Computed values

Compound  Symmetry  System  Functional  Remark  Result  lab value
InGaS$_2$Te  Cc  -  DFT (PBEsol)  -  V/N 28.1 Å3/atom  -
RhPdAg$_4$  Pmmm  -  SevenNet-0 (machine-learned potential)  -  lowest Γ-point phonon frequency excluding acoustic modes (imaginary reported as negative) 35.17 cm-1  -
AuLiCu$_2$  P4/mmm  -  PET-OMAD-S (machine-learned potential)  -  C44 63.48 GPa; ν$_{VRH}$ 0.319; polycrystalline longitudinal sound velocity 4.010 km s⁻¹; polycrystalline transverse sound velocity 2.065 km s⁻¹; elastic-constant Debye temperature T$_D$ 294.3 K  -
B$_3$P$_2$Sb  P3m1  -  evGW@r2SCAN  -  calculated bandgap 0.63 eV  -
MgTi$_2$Mo  P4/mmm  -  DFT-LDA  -  calculated bandgap 0.00 eV  -
Au2AgZn  P4/mmm  -  r2SCAN meta-GGA  -  lattice constant a 2.983 Å; c-axis lattice parameter 7.417 Å; ρ$_{calc}$ 14.27 g cm⁻³; average nearest-neighbour interatomic distance 2.757 Å; average distance from Zn to its 12 nearest neighbors 2.796 Å  -
ZnIn$_2$SiO$_6$  R3  -  r2SCAN+D3(BJ)  doubtful: it includes the strain energy of another functional's geometry  enthalpy of formation -2.09 eV/atom  -
Pb3Ge2Sn  P3m1  -  PET-OMat-S (machine-learned potential)  -  C44 9.62 GPa; ν$_{VRH}$ 0.382; polycrystalline longitudinal sound velocity 2.387 km s⁻¹; polycrystalline transverse sound velocity 1.043 km s⁻¹; elastic-constant Debye temperature T$_D$ 107.7 K  -
LiC2HO2  P-1  +3% uniaxial strain along [100], other dimensions held  r2SCAN meta-GGA  -  elastic strain energy 1.464 meV atom⁻¹; applied uniaxial stress (σ > 0 for tension) 1.546 GPa  -
ZnTe  P6422  +1.2% biaxial strain in the (11-20) plane  DD-r2SCANH  -  calculated bandgap 1.36 eV  unstrained ZnTe (F-43m): band gap 2.26 eV
IrNi$_2$MgB  P4/mmm  -  HSE06 hybrid DFT  without LO-TO splitting  ω$_{max}$(Γ) 729 cm-1  -
Y2Rh4Ga3BC2  Amm2  -  DFT (PBEsol)  -  enthalpy of formation -0.27 eV/atom  -
FeIr3  P4/mmm  +2.25% biaxial strain in the (001) plane  r2SCAN meta-GGA  -  average DOS within approximately ±0.4 eV of the Fermi level 0.933 states/eV per atom; max. Γ phonon freq. (computed cell) 210.1 cm-1; maximum local spin moment 3.280 μ_B; elastic strain energy 17.98 meV atom⁻¹; mean biaxial stress (tension positive) 9.043 GPa  -
NbZr$_2$Zn$_3$  P4/mmm  -  r2SCAN meta-GGA  -  V/N 17.5 Å3/atom  -
AlGaAs$_2$O$_8$  I$\bar{4}$m2  -  DFT (PBEsol)  doubtful: the cell and its end members may not have kept one structure  formation energy referenced to the I41/amd phases of GaAsO$_4$ and AlAsO$_4$ 1.689 meV atom⁻¹  -
TiNbNi$_2$Zn$_2$  P$\bar{3}$m1  -  r2SCAN+rVV10  -  c-axis resistivity–mean free path product 8.470 10⁻¹⁶ Ω m²  -